First-principles data

Q: What does SevenNet-l3i5+D3(BJ) (machine-learned potential) give for monoclinic CdHgZn2Se4 (Pm, no. 6)?
A: The formation energy is -0.50 eV/atom.

Q: What does r2SCAN+rVV10 give for Pd3Ag6Sn2Bi (P3m1)?
A: The volume is 18.2 Å³/atom.

Q: What does WC give for tetragonal LiFeSe2 (I41/amd, no. 141)?
A: The density of states within about 0.2 eV of the Fermi level is 0.963 states/eV per atom, the spin polarisation near the Fermi level is -68.89 % and the largest spin moment on one atom is 2.352 μB.

Task: estimate the SCAN result for trigonal ordered HfSe1.8Te0.2 (P3m1, no. 156).
Answer: density of states within about 0.4 eV of the Fermi level 0.161 states/eV per atom

Q: What does r2SCAN meta-GGA give for orthorhombic AuCuSe (Cmcm, no. 63)?
A: The density is 9.263 g/cm³, the mean distance to the nearest neighbour is 2.446 Å, the lattice constant a is 4.043 Å, the lattice constant b is 7.587 Å, the lattice constant c is 7.937 Å and the mean distance from the Se site to its 5 nearest neighbours is 2.448 Å.

Q: What does optPBE-vdW give for tetragonal SmFe2C2 (I4/mmm, no. 139)?
A: The net magnetic moment is 1.08 μB/atom.

Task: estimate the r2SCAN+D3(BJ) result for triclinic C7H5NS5 (P-1, no. 2) (uniaxial [100] strain of -1.5%).
Answer: energy relative to the unstrained cell 0.498 meV/atom and uniaxial stress, positive in tension -0.793 GPa

Task: estimate the PET-OMat-S (machine-learned potential) result for tetragonal YCo2Sb2 (I4/mmm, no. 139).
Answer: shear modulus (Hill average) 34.00 GPa, Young's modulus (Hill average) 91.45 GPa, elastic constant C11 144.8 GPa, elastic constant C12 79.13 GPa, elastic constant C13 66.92 GPa and elastic constant C33 169.4 GPa

Task: estimate the r2SCAN meta-GGA result for Mg2SbAs3 (Cmc21) (at 1.5 GPa).
Answer: mean electron effective mass 0.37 m_e

Task: estimate the WC result for tetragonal scandium orthoniobate (ScNbO4) (I41/amd, no. 141).
Answer: mean electron effective mass 0.98 m_e

Q: What does r2SCAN meta-GGA give for orthorhombic GaVSe4 (Pnc2, no. 30)?
A: The elastic Debye temperature is 273.4 K.

Task: estimate the r2SCAN meta-GGA result for orthorhombic Ba2SrCaP2O (Cmcm, no. 63).
Answer: volume 27.2 Å³/atom

Q: What does PET-MAD-S 1.6+D3(BJ) (machine-learned potential) give for C2H12N12O4 (C2/c)?
A: The volume is 9.0 Å³/atom.
Experimentally, it has a volume of 9.21 Å³/atom (173 K, diffraction).

Q: What does MACE-MPA-0+D3(BJ) (machine-learned potential) give for tetragonal Sr3HfTiO7 (I4mm, no. 107)?
A: The volume is 13.9 Å³/atom.

Q: What does rVV10 give for trigonal TaSn2Pt2Se10 (P-3m1, no. 164) (uniaxial [1-100] strain of -0.8%)?
A: The volume is 24.2 Å³/atom.

Task: estimate the DFT (PBEsol) result for pyrite-type PbO2 (Pa-3) (+1.5% uniaxial strain along [001]).
Answer: energy relative to the unstrained cell 1.149 meV/atom and uniaxial stress, positive in tension 1.988 GPa